{"compound": "orthorhombic TiLaO3", "space_group": "Pnma", "method": "r2SCAN", "near-Fermi-level density of states (DOS, window half-width ≈ 0.4 eV) [states/eV per atom]": 0.458}
{"compound": "TiIr5", "space_group": "Cmmm", "method": "r2SCAN", "ΔEf [eV per atom]": -0.5}
{"compound": "(010) orthorhombic TaYN2O surface", "space_group": "Pmc21", "system": "10.9 Å film", "method": "HSE06", "calculated smallest direct gap [eV]": 3.039, "experiment": "bulk TaYN2O (alloy, Pnma): band gap = 2.1 eV (diffuse reflectance)"}
{"compound": "SnI2O6F2", "system": "P incorporated on the O sublattice (site 1 of 3) in a sheet, 1 in 18", "method": "PBEsol", "remark": "doubtful", "ionization potential (IP) [eV]": 6.1}
{"compound": "trigonal AlGa4ScN6", "space_group": "P3m1", "method": "GW (G0W0 from r2SCAN)", "calculated largest eigenvalue gap in the neighborhood of the Fermi level [eV]": 3.737, "calculated energy separation between the highest filled and lowest empty states [eV]": 3.737}
{"compound": "monoclinic Ga2AlIn2As4Sb", "space_group": "Cm", "method": "PET-OMat-S+D3(BJ) (machine-learned potential)", "Voigt–Reuss–Hill shear modulus [GPa]": 30.79, "Hill-averaged Young's modulus [GPa]": 78.58, "maximum zone-centre vibrational frequency of the computational cell [cm-1]": 351.2, "formation energy referenced to the Imm2 phases of In2Ga3As4Sb and In2Al3As4Sb [meV/atom]": -2.593, "Voigt-Reuss-Hill Poisson ratio ν_VRH": 0.276, "theoretical Vickers hardness (Hv, empirical model) [GPa]": 4.650}
{"compound": "MgZn2WO6", "space_group": "R3", "system": "Cu substituting for Zn (3-fold site), 1 in 8", "method": "r2SCAN", "total spin magnetic moment of the cell [Bohr magnetons]": 1, "largest single-site spin moment (m_max) [Bohr magnetons]": 0.657}
{"compound": "ZrO2", "space_group": "C2/m", "system": "(010) surface, 7.4 Å film", "method": "HSE06", "nearest-neighbor distance averaged over all atoms [Å]": 1.986, "slab thickness d between the centres of the outermost atoms [Å]": 6.045, "minimum atomic pair distance r_min [Å]": 1.934}